DFT results

- RhCo$_4$ [I4/mmm]: MACE-MPA-0 (machine-learned potential) bulk elastic modulus 211 GPa
- ZrTi$_3$C$_2$S$_2$ [P3m1]: r2SCAN meta-GGA bulk elastic modulus 182 GPa
- SrLa$_3$Zn$_2$ [P4/mmm]: PET-OMat-S (machine-learned potential) bulk elastic modulus 27 GPa
- Hf$_2$FeCo$_4$Ni$_2$ [C2]: MACE-MPA-0 (machine-learned potential) bulk elastic modulus 173 GPa
- Bi3PS3 [P21/m]: DFT (PBEsol) bulk elastic modulus 45 GPa
- Li$_2$HgHF$_6$ [C2/m]: DFT (PBEsol) bulk elastic modulus 49 GPa
- ScAuZnIn [F-43m]: PET-OMat-S (machine-learned potential) bulk elastic modulus 83 GPa
- In7GaSe5S3 [Pm]: rVV10 bulk elastic modulus 29 GPa
- CsSnBiI$_5$Br [Cc]: PET-OMAD-S+D3(BJ) (machine-learned potential) bulk elastic modulus 17 GPa
- Ta$_2$Nb$_4$CN$_5$ [C2/m]: DFT (PBEsol) bulk elastic modulus 344 GPa
- YTeBr [Pmmn]: MACE-MPA-0+D3(BJ) (machine-learned potential) bulk elastic modulus 23 GPa
- Ni$_3$PtSi$_4$ [Pm]: PET-OMat-S (machine-learned potential) bulk elastic modulus 167 GPa
- S [C2/c]: r2SCAN+D3(BJ) bulk elastic modulus 15 GPa [experimental value: S (Fddd): bulk modulus = 7.8 GPa (298 K)]
- Sr$_4$Ag$_3$AuBi$_4$ [P-43m]: SevenNet-l3i5 (machine-learned potential) bulk elastic modulus 43 GPa
- La$_3$ZnIn$_2$ [P-3m1]: DFT (PBEsol) bulk elastic modulus 52 GPa
- AgCuAl$_4$ [P3m1]: SevenNet-l3i5 (machine-learned potential) bulk elastic modulus 89 GPa
- Cd$_5$Hg$_3$Te$_8$ [P-4]: DFT (PBEsol) bulk elastic modulus 41 GPa
- La$_5$Cu$_4$Zn [P4/mmm]: PET-OMat-S (machine-learned potential) bulk elastic modulus 51 GPa
- Zr5SSe9 [Cm]: PET-MAD-S 1.6+D3(BJ) (machine-learned potential) bulk elastic modulus 36 GPa
- HfSc$_7$As$_4$ [I-42m]: DFT (PBEsol) bulk elastic modulus 96 GPa
- TaNbAs$_2$ [Pc]: DFT (PBEsol) bulk elastic modulus 184 GPa
- Ca4ZnO5 [I4]: SevenNet-l3i5+D3(BJ) (machine-learned potential) bulk elastic modulus 111 GPa
- Y$_5$ScAl$_4$ [P4/mmm]: DFT (PBEsol) bulk elastic modulus 62 GPa
- Ti2Pd2GaSb [I-42d]: SevenNet-0 (machine-learned potential) bulk elastic modulus 114 GPa
- Y$_3$Ir$_2$NiAl$_3$ [P-62m]: DFT (PBEsol) bulk elastic modulus 122 GPa
- Ag2CuZn3 [Cmmm]: DFT (PBEsol) bulk elastic modulus 120 GPa
- Cs$_4$PtO$_4$ [C2/m]: DFT (PBEsol) bulk elastic modulus 27 GPa
- SrSiO$_3$ [R-3m]: rigid-ion Morse (force field) bulk elastic modulus 150 GPa [experimental value: SrSiO3 (Pm-3m): bulk modulus = 211 GPa (diamond-anvil cell P-V data)]
- Na2PtSe2 [Cmc21]: DFT (PBEsol) bulk elastic modulus 35 GPa
- Ti$_4$NiPt [P4/mmm]: DFT (PBEsol) bulk elastic modulus 164 GPa
- SrCa$_5$O$_6$ [C2/m]: rigid-ion Morse (force field) bulk elastic modulus 110 GPa
- AuCuIn [I4/mmm]: PET-MAD-S 1.6 (machine-learned potential) bulk elastic modulus 97 GPa